[revPBE] Hf5Nb3N8 (space group P2/m), -1.5% [100] uniaxial strain, lateral dimensions fixed: D(E) averaged from about 0.4 eV below to about 0.4 eV above E_F = 0.316 states/eV per atom
[CHGNet 0.3.0+D3(BJ) (machine-learned potential)] MgAgP (space group Pnma), -1.5% (001) biaxial strain: lowest Γ-point phonon frequency excluding acoustic modes (imaginary reported as negative) = 37.01 1/cm
[LDA] gallium(III) antimonide, atomically thin sheet (remark: doubtful): work function φ = 5.2 eV
[r²SCAN] Zr4AgCu (space group C2/m), under uniaxial strain of +1.5% in the [010] direction: first-shell Zr bond distance (max.) = 3.602 Å, mean lateral strain ε_lat = -0.506 %
[r²SCAN] Ti3WAl8 (space group Amm2): cell length a = 7.904 Å, cell length b = 3.891 Å, c-axis lattice parameter = 12.07 Å, mass density = 4.862 g/cm³, nearest-neighbor distance averaged over all atoms = 2.694 Å
[GGA-PBE] ordered NiSi0.75Ge0.25 (space group Pm), -1.5% (010) biaxial strain: D(E) averaged from about 0.2 eV below to about 0.2 eV above E_F = 0.273 states/eV per atom, strain energy = 2.637 meV per atom, mean in-plane normal stress in the tension-positive convention = -2.073 GPa
[LDA] InGaAlSb3 (space group Cm), relaxed from Cm polymorph 1: ΔE_f = -0.1 eV per atom
[GLLB-SC] ordered In0.5Al0.5P0.5Sb0.5 (space group Pmm2), under uniaxial strain of +0.75% in the [100] direction: calculated band gap E_g = 0.9 eV
[GGA-PBE] Ti2MoFe (space group P2/m), under uniaxial strain of -1% in the [001] direction: cell length a = 2.777 Å, cell length b = 4.146 Å, c-axis lattice parameter = 5.090 Å, mass density = 7.084 g/cm³, nearest-neighbor distance averaged over all atoms = 2.567 Å, shortest center-to-vertex distance in the Mo coordination polyhedron = 2.604 Å
[GGA-PBEsol] NiAs-type platinum monobismuthide: D(E) averaged from about 0.2 eV below to about 0.2 eV above E_F = 0.456 states/eV per atom, ⟨v_F⟩ = 8.962 10⁵ m/s
[rev-vdW-DF2] Pb2Bi2Se5 (space group P-3m1): volume = 29 Å³ per atom
[TPSS] CsRbAgAuCl6 (space group F-43m): ΔE_f = -1.0 eV per atom
[SevenNet-0+D3(BJ) (machine-learned potential)] ordered ScCl1.5Br1.5 (space group R3) (remark: without LO-TO splitting): highest phonon wavenumber at q = 0 (without LO–TO splitting) = 284 1/cm
[HSE06@PBE] ditantalum pentoxide (space group Cmmm), under uniaxial strain of -1.5% in the [001] direction: calculated band gap E_g = 4.0 eV [experimental value: unstrained Ta2O5 (phase not stated): band gap 3.9 eV]
[MACE-MPA-0 (machine-learned potential)] Pt8In2Te (space group P4/mmm), -3% (001) biaxial strain: volume = 17 Å³ per atom
[PET-MAD-S 1.6 (machine-learned potential)] KLi2BN2 (space group I4/mmm): G_Hill = 32.17 GPa, Young's modulus (Voigt–Reuss–Hill average) = 82.09 GPa, second-order elastic constant C11 = 97.59 GPa, second-order elastic constant C12 = 52.58 GPa, second-order elastic constant C13 = 35.30 GPa, second-order elastic constant C33 = 108.1 GPa
[GGA-PBE] B2PN (space group P-4m2): ΔE_f = -0.3 eV per atom
[GGA-PBE] WMo4 (space group Fmmm), +1% biaxial strain in the (001) plane: volume = 16 Å³ per atom
[PBE+D3(BJ)] ordered InSe0.25S0.75 (space group P1), +0.75% (001) biaxial strain: electron effective mass = 0.26 mₑ
[HSE06@PBE] beta-GaAlO3 (space group C2/m), +2.4% (010) biaxial strain: calculated lowest direct band-gap energy E_dir = 4.774 eV [experimental value: GaAlO3 (alloy, R-3c): band gap 6.45 eV (film, XPS energy-loss onset)]
[r²SCAN] In2AlAs2Sb (space group Imm2): directionally averaged hole effective mass (harmonic mean) = 0.088 mₑ
[GGA-PBEsol] YScGaN3 (space group P3m1) (remark: without LO-TO splitting): highest phonon wavenumber at q = 0 (without LO–TO splitting) = 612 1/cm
[GGA-PBE] Tb4Ru6CoGe6 (space group Im-3m): volume = 17 Å³ per atom
[LDA] BiAs3Se2Te4 (space group Cm), constrained to the BiSb3Se2Te4 lattice (remark: doubtful: the gap is so narrow that the bands may be crossed or inverted): calculated lowest direct band-gap energy E_dir = 0.146 eV